zero-dimensional perovskite Cs4PbBr6
functional: AM05
remark: without LO-TO splitting
highest phonon wavenumber at q = 0 (without LO–TO splitting): 117 cm⁻¹
experiment: Cs4PbBr6 (R-3c): highest zone-centre phonon 126 cm⁻¹ (film, Raman spectroscopy)

B1 PbS
functional: r²SCAN+D3
remark: without LO-TO splitting
highest phonon wavenumber at q = 0 (without LO–TO splitting): 58 cm⁻¹
experiment: highest zone-centre phonon 65.04 cm⁻¹ (300 K, zone-centre TO phonon)

zinc blende BP (space group F-43m)
functional: HSE06+D3
remark: without LO-TO splitting
highest phonon wavenumber at q = 0 (without LO–TO splitting): 865 cm⁻¹
experiment: highest zone-centre phonon 794 cm⁻¹ (zinc blende, 300 K, Raman scattering)

ZrSnS3 (space group Pnma)
functional: optB88-vdW
remark: without LO-TO splitting
highest phonon wavenumber at q = 0 (without LO–TO splitting): 325 cm⁻¹
experiment: highest zone-centre phonon 331.5 cm⁻¹ (single crystal, 5 K, Raman)

chalcopyrite CuInS2 (space group I-42d)
functional: B3LYP
remark: without LO-TO splitting
highest phonon wavenumber at q = 0 (without LO–TO splitting): 312 cm⁻¹
experiment: highest zone-centre phonon 328 cm⁻¹ (infrared spectroscopy)

Ti3GeC2 MAX phase
functional: rev-vdW-DF2
remark: without LO-TO splitting
highest phonon wavenumber at q = 0 (without LO–TO splitting): 667 cm⁻¹
experiment: highest zone-centre phonon 664 cm⁻¹ (highest Raman-active mode, A1g, Raman spectroscopy)

T′-Nd2CuO4 (space group I4/mmm)
functional: vdW-DF-cx
remark: without LO-TO splitting
highest phonon wavenumber at q = 0 (without LO–TO splitting): 511 cm⁻¹
experiment: highest zone-centre phonon 511 cm⁻¹ (tetragonal T' structure, single crystal, infrared reflectivity)

rock salt SrS (space group Fm-3m)
functional: HSE06+D3
remark: without LO-TO splitting
highest phonon wavenumber at q = 0 (without LO–TO splitting): 199 cm⁻¹
experiment: zone-centre TO phonon 194 cm⁻¹ (NaCl type)

Nb2CAs MAX phase (space group P63/mmc)
functional: HSEsol
remark: without LO-TO splitting
highest phonon wavenumber at q = 0 (without LO–TO splitting): 646 cm⁻¹

hexagonal MgB2
functional: DFT-LDA
remark: without LO-TO splitting
highest phonon wavenumber at q = 0 (without LO–TO splitting): 708 cm⁻¹

MnWO4 (space group P2/c)
functional: HSE06 hybrid DFT
remark: without LO-TO splitting
highest phonon wavenumber at q = 0 (without LO–TO splitting): 903 cm⁻¹
experiment: highest zone-centre phonon 885 cm⁻¹ (Raman and IR spectroscopy)

xenotime YPO4 (space group I41/amd)
functional: MS2
remark: without LO-TO splitting
highest phonon wavenumber at q = 0 (without LO–TO splitting): 1052 cm⁻¹
experiment: highest zone-centre phonon 1056 cm⁻¹ (295 K, micro-Raman)

xenotime TbPO4
functional: r²SCAN+D3
remark: without LO-TO splitting
highest phonon wavenumber at q = 0 (without LO–TO splitting): 1062 cm⁻¹
experiment: highest zone-centre phonon 1049 cm⁻¹ (zircon, single crystal, 298 K, highest Raman-active mode, B1g internal; 11 of 12 expected Raman modes observed, polarized Raman)

hexagonal CdS
functional: DFT (PBE)
remark: without LO-TO splitting
highest phonon wavenumber at q = 0 (without LO–TO splitting): 280 cm⁻¹
experiment: CdS (F-43m): highest zone-centre phonon 246 cm⁻¹ (film, 4.1 nm, 100 K, in situ resonant Raman)

pyrope garnet Mg3Al2Si3O12
functional: rVV10
remark: without LO-TO splitting
highest phonon wavenumber at q = 0 (without LO–TO splitting): 1009 cm⁻¹

sylvanite AgAuTe4
functional: MS2
remark: without LO-TO splitting
highest phonon wavenumber at q = 0 (without LO–TO splitting): 175 cm⁻¹
experiment: highest zone-centre phonon 158 cm⁻¹ (300 K, polarized Raman)

chalcostibite CuSbS2 (space group Pnma)
functional: BLYP
remark: without LO-TO splitting
highest phonon wavenumber at q = 0 (without LO–TO splitting): 306 cm⁻¹
experiment: CuSbS2 (chalcostibite, Pnma): highest zone-centre phonon 335 cm⁻¹ (film, Raman)

URu2Si2 (space group I4/mmm)
functional: PBEsol, harmonic, on the crystal relaxed again in that
remark: without LO-TO splitting
highest phonon wavenumber at q = 0 (without LO–TO splitting): 467 cm⁻¹
experiment: highest zone-centre phonon 429.1 cm⁻¹ (body-centred tetragonal, single crystal, inelastic neutron scattering)

NaCl-type SrO
functional: r²SCAN+rVV10
remark: without LO-TO splitting
highest phonon wavenumber at q = 0 (without LO–TO splitting): 222 cm⁻¹
experiment: highest zone-centre phonon 224 cm⁻¹

rock-salt BaSe (space group Fm-3m)
functional: vdW-DF-cx
remark: without LO-TO splitting
highest phonon wavenumber at q = 0 (without LO–TO splitting): 110 cm⁻¹
experiment: highest zone-centre phonon 100 cm⁻¹ (infrared reflection TO mode)

wurtzite GaN (space group P63mc)
functional: optB86b-vdW
remark: without LO-TO splitting
highest phonon wavenumber at q = 0 (without LO–TO splitting): 668 cm⁻¹
experiment: highest zone-centre phonon 692 cm⁻¹ (300 K, inelastic x-ray scattering)

orthorhombic Ba2YCu3O7
functional: r²SCAN, harmonic
remark: without LO-TO splitting
highest phonon wavenumber at q = 0 (without LO–TO splitting): 576 cm⁻¹

B3 AlP
functional: SCAN
remark: without LO-TO splitting
highest phonon wavenumber at q = 0 (without LO–TO splitting): 443 cm⁻¹
experiment: zone-centre TO phonon 440.3 cm⁻¹

CsCl-type TlBr (space group Pm-3m)
functional: optB88-vdW
remark: without LO-TO splitting
highest phonon wavenumber at q = 0 (without LO–TO splitting): 41 cm⁻¹
experiment: zone-centre TO phonon 43 cm⁻¹ (infrared reflectivity oscillator fit)

zinc-blende GaSb (space group F-43m)
functional: r²SCAN0
remark: without LO-TO splitting
highest phonon wavenumber at q = 0 (without LO–TO splitting): 233 cm⁻¹
experiment: highest zone-centre phonon 225.6 cm⁻¹ (zinc blende, Raman scattering)

HoPO4 (space group I41/amd)
functional: RPBE
remark: without LO-TO splitting
highest phonon wavenumber at q = 0 (without LO–TO splitting): 994 cm⁻¹
experiment: highest zone-centre phonon 1055 cm⁻¹ (295 K, micro-Raman)

2H-WSe2 (space group P63/mmc)
functional: revPBE+D3
remark: without LO-TO splitting
highest phonon wavenumber at q = 0 (without LO–TO splitting): 311 cm⁻¹
experiment: highest zone-centre phonon 310 cm⁻¹ (resonant Raman scattering)

monoclinic CuO
functional: vdW-DF3-opt2
remark: without LO-TO splitting
highest phonon wavenumber at q = 0 (without LO–TO splitting): 528 cm⁻¹
experiment: highest zone-centre phonon 633.5 cm⁻¹ (monoclinic tenorite, powder, in situ Raman)

stibnite Sb2S3 (space group Pnma)
functional: HSEsol
remark: without LO-TO splitting
highest phonon wavenumber at q = 0 (without LO–TO splitting): 357 cm⁻¹

rock salt MgS (space group Fm-3m)
functional: rev-vdW-DF2
remark: without LO-TO splitting
highest phonon wavenumber at q = 0 (without LO–TO splitting): 234 cm⁻¹
experiment: highest zone-centre phonon 240 cm⁻¹ (infrared spectroscopy)

pyrochlore Y2Ti2O7 (space group Fd-3m)
functional: BEEF-vdW
remark: without LO-TO splitting
highest phonon wavenumber at q = 0 (without LO–TO splitting): 746 cm⁻¹

rock-salt RbCl (space group Fm-3m)
functional: HSEsol
remark: without LO-TO splitting
highest phonon wavenumber at q = 0 (without LO–TO splitting): 116 cm⁻¹
experiment: RbCl (Fm-3m): highest zone-centre phonon 118 cm⁻¹ (film, far-infrared transmission)